Computed values

ordered In₀.₄Al₀.₆P [No. 119], at 3 GPa by PET-OMat-S (machine-learned potential) → atomic volume 22.1 Å3/atom
Na₂LaScSeS₃ [No. 6], -1% biaxial strain in the (010) plane by r2SCAN → atomic volume 23.3 Å3/atom
ordered Mg₀.₆Zn₀.₄S₀.₆Se₀.₄ [No. 8] by BLYP (remark: doubtful) → orientationally averaged effective hole mass (harmonic average) 0.540 m₀
Cs₂NaYBr₆ [No. 225], on the lattice of Cs2NaYCl6 by HSE06@PBE → calculated electronic band gap 5.50 eV
ordered Ag₂SnSe₁.₅S₀.₅Te [No. 1] by LDA → E_form -0.13 eV per atom
CrHfAs2 [P-3m1], -1% biaxial strain in the (0001) plane by PBEsol → atomic volume 17.4 Å3/atom
AlMoSiN [No. 186] by PBEsol → resistivity ρ at 300 K 33.0 μΩ·cm
MnHgCl2 [C2/m], +2.4% biaxial strain in the (010) plane, other dimensions held by r2SCAN → total magnetic moment per atom 0.00 Bohr magnetons per atom
RaHfO3 [Pm-3m] by PBEsol → E_form -3.35 eV per atom
Nb6CN5 [P-3m1] by HSE06 → lowest zone-center optical phonon frequency (negative if imaginary) 90.36 cm-1
MgVCl6 [R-3] by PBEsol → total magnetic moment per atom 0.12 Bohr magnetons per atom
SnPtS4 [Imma] by PET-MAD-S 1.6 (machine-learned potential) → lowest zone-center optical phonon frequency (negative if imaginary) 74.09 cm-1, average κL at 300 K 13.12 W/(m·K), lattice thermal conductivity (κxx + κyy + κzz)/3 at 300 K with one isotope per element 13.41 W/(m·K)
Ge3C [Imm2] by GFN1-xTB (tight binding) → density of states within about 0.4 eV of the Fermi energy 0.069 states/eV per atom, modulus of rigidity (Hill average) 50.05 GPa, VRH Young's modulus 128.3 GPa, highest Gamma-point phonon wavenumber of the calculated cell 517.9 cm-1, mixing energy relative to Ge and C in the P63/mmc structure 699.3 meV atom⁻¹, ν (Hill average) 0.282
BaNi₂Si [No. 59] by mBEEF → density of states within about 0.2 eV of the Fermi energy 0.427 states/eV per atom
Nb₂V₃Fe [No. 166], -3% biaxial strain in the (0001) plane by HSE06 (remark: doubtful: the k-mesh, or the interpolation on it, may be too coarse) → density of states within about 0.2 eV of the Fermi energy 0.552 states/eV per atom
orthorhombic antimony triselenide by HSE06+D3 → lowest zone-center optical phonon frequency (negative if imaginary) 15.08 cm-1
Li₂CdSiSe₄ [No. 121] by PBEsol → lowest zone-center optical phonon frequency (negative if imaginary) 52.07 cm-1, ε∞ (isotropic average) 5.874, polarization-averaged long-wavelength refractive index 2.424
TiTa₂Mo₃ [No. 123] by PBEsol → B0 223 GPa
Nb₂PtAu [No. 139] by PET-OMat-S (machine-learned potential) → atomic volume 17.0 Å3/atom
CdI2-type titanium ditelluride, +3% shear strain between [1-100] and [11-20] by r²SCAN+D3(BJ) → density of states within about 0.2 eV of the Fermi energy 0.426 states/eV per atom, ⟨vF⟩ 4.007 10⁵ m/s, strain energy Es 2.292 meV atom⁻¹, tangential stress 0.933 GPa
InBr [Fm-3m] by PBEsol → optical anisotropy Δn (ne − no) 0.000
In₅N₂PAs₂ [No. 8] by PBEsol (remark: without LO-TO splitting) → highest Γ-point phonon frequency 497 cm-1
titanium dioxide [No. 31], on the lattice of HfO2 by WC → calculated smallest valence-to-conduction band gap at the same k-point 2.087 eV; vs expt.: unstrained TiO2 (anatase, I41/amd): smallest direct gap 3.98 eV (experiment quoted from earlier work)
Ba₂BiSbO₂Te₃ [No. 8] by HSE06 (remark: doubtful: it includes the strain energy of another functional's geometry) → ΔE_mix vs. C2/m Ba₂Bi₂O₂Te₃ and C2/m Ba₂Sb₂O₂Te₃ -0.389 meV atom⁻¹
Cd₂Mg₅O₇ [No. 160] by MACE-MPA-0 (machine-learned potential) → elastic stiffness constant C44 21.01 GPa, ν (Hill average) 0.350, longitudinal wave velocity of the polycrystalline aggregate 5.876 km s⁻¹, transverse acoustic velocity vT in polycrystalline form 2.821 km s⁻¹, elastic Debye temperature θD 396.9 K
Cd₂B [No. 164] by r2SCAN → mass per unit volume 8.045 g/cm^3, average nearest-neighbor distance ⟨dNN⟩ 2.512 angstrom, unit-cell edge length a 3.174 angstrom, mean first-shell distance at the Cd site 2.962 angstrom
CsPH₂ [No. 44] by HSE06 → calculated electronic band gap 2.88 eV
Ga₂C [No. 194] by PBEsol → E_form 0.46 eV per atom
LiY2AuO2Te2 [P-4m2], on the lattice of LiLa2AuO2Te2 by HSE06 → calculated smallest valence-to-conduction band gap at the same k-point 1.731 eV
Ga₅AlAs₂Sb₄ [No. 156] by PBEsol → atomic volume 26.7 Å3/atom
SnSeS [No. 10] by LDA (remark: doubtful: it includes the strain energy of another functional's geometry) → E_form -0.42 eV per atom
PbSnSe2 [P4/mmm], +1.6% biaxial strain in the (001) plane, other dimensions held by LDA (remark: without LO-TO splitting) → highest Γ-point phonon frequency 104 cm-1